| crystal | symmetry | case | theory | remark | result | experiment |
|---|---|---|---|---|---|---|
| HgIn4As4Se | R3m | +0.75% shear strain between [0001] and [1-100] | HSE | - | theoretical smallest direct gap 0.274 eV | - |
| Pb4Cd2Te5Se | C2/m | -3% (001) biaxial strain, out-of-plane dimension fixed | HSE | - | theoretical smallest direct gap 0.596 eV; energy relative to the unstrained cell 18.84 meV/atom; mean in-plane stress, positive in tension -3.399 GPa | - |
| Pb2TiO4 | I4/mmm | pressure: 6 GPa | RS-DDH | - | theoretical smallest direct gap 2.450 eV | - |
| Nb2MoO8 | Cmm2 | +1% biaxial strain in the (001) plane | r²SCAN | - | theoretical smallest direct gap 1.964 eV | - |
| C2H4FNS | P-1 | at 1 GPa | HSE06+D3 | - | theoretical smallest direct gap 4.158 eV | - |
| CaZn2S3 | C2/m | - | HSE12 | - | theoretical smallest direct gap 3.120 eV; hole mass (harmonic mean over directions) 0.534 m_e | - |
| Ge2O3 | R-3 | - | r2SCAN+rVV10 | - | theoretical smallest direct gap 3.781 eV | - |
| In4P2AsSb | P3m1 | - | B3PW91 | doubtful: the run may have ended in a false, metastable or unconverged electronic or spin state | theoretical smallest direct gap 0.611 eV | - |
| C2H6Se6 | P2_1/c | -1.5% uniaxial deformation along [010] | rVV10 | - | theoretical smallest direct gap 0.372 eV | - |
| sinoite (disilicon dinitride oxide) | - | under +2.4% shear between [100] and [001] | HSE | - | theoretical smallest direct gap 6.609 eV; energy relative to the unstrained cell 1.372 meV/atom; shear stress 1.546 GPa | - |
| zinc metastannate (ZnSnO3) | P4/mbm | - | r2SCANh | - | theoretical smallest direct gap 2.171 eV; median energy of the optical transitions 8.681 eV | ZnSnO3 (R-3): optical gap = 3.7 eV (at an unstated temperature, by optical absorption) |
| YCuSTe | P2_1/c | under +1.5% shear between [010] and [100] | HSE | - | theoretical smallest direct gap 1.179 eV; hole mass (harmonic mean over directions) 0.435 m_e; energy relative to the unstrained cell 0.543 meV/atom; shear stress 0.533 GPa | - |
| La8As4Sb3P | I4/mmm | +1.5% uniaxial deformation along [001] | PBE0 | - | theoretical smallest direct gap 0.484 eV | - |
| Al2GaSe3 | C2/m | in the Al2GaS3 lattice | revM06 | - | theoretical smallest direct gap 3.986 eV | - |
| Zn5HgSiO8 | Immm | - | HSE | - | theoretical smallest direct gap 1.418 eV; median energy of the optical transitions 9.435 eV | - |
| ScBN2 | C2/m | -1% uniaxial deformation along [100] | r²SCAN | doubtful: the gap is so narrow that the bands may be crossed or inverted | theoretical smallest direct gap 0.221 eV | - |
| ZnHfO3 | R-3 | - | HSE | - | theoretical smallest direct gap 5.856 eV | - |
| KLaSn2O6 | P4/mmm | -2.4% uniaxial deformation along [100] | HSE06@PBE | - | theoretical smallest direct gap 3.907 eV | - |
| SrPbGe2O6 | Fm-3m | +1.5% uniaxial deformation along [111] | SCAN0 | - | theoretical smallest direct gap 2.827 eV | - |
| sulfur (S) | C2/c | -0.75% isotropic strain within the (100) plane | vdW-DF-C09 | - | theoretical smallest direct gap 2.266 eV | - |
| CsKTeF6 | P312 | +3.6% shear strain between [0001] and [11-20] | BLYP | - | theoretical smallest direct gap 4.294 eV | - |
| In2Si2O7 | P21/m | +1.5% uniaxial strain along [100], other dimensions held | HSE | - | theoretical smallest direct gap 4.278 eV | - |
| RbYO2 | R-3m | - | HSE06@PBE | - | theoretical smallest direct gap 5.495 eV | - |
| Ge3As2Sb | C2/m | -1.5% isotropic strain within the (001) plane | HSE06+D3 | - | theoretical smallest direct gap 0.560 eV; energy relative to the unstrained cell 3.815 meV/atom; mean in-plane stress, positive in tension -1.516 GPa | - |
| SrCd2As2 | P-3m1 | uniaxially strained by +1.6% along [0001], zero transverse strain | HSE06@PBE | - | theoretical smallest direct gap 0.717 eV | - |
| C7H9NO2Se | P1 | - | TASK | - | theoretical smallest direct gap 4.904 eV | - |
| Al2PAs | P-4m2 | in the Ga2PAs lattice | PBE0@PBE | - | theoretical smallest direct gap 2.763 eV | - |
| BaSrCa2Sb2O | I4mm | - | PBEsol+D3(BJ) | - | theoretical smallest direct gap 0.610 eV | - |
| CaZrPb2O6 | F-43m | in the CaTiPb2O6 lattice | HSE | - | theoretical smallest direct gap 4.593 eV; median energy of the optical transitions 8.672 eV | - |
| Pb4CdS2Se3 | R3m | pressure: 8 GPa | r2SCANh | doubtful | theoretical smallest direct gap 0.740 eV | - |
| NaCuBi2O2Se2 | P-4m2 | - | sX-LDA | - | theoretical smallest direct gap 1.539 eV | - |
| CClN | I4mm | pressure: 1.5 GPa | HSE06+D3 | - | theoretical smallest direct gap 6.630 eV | - |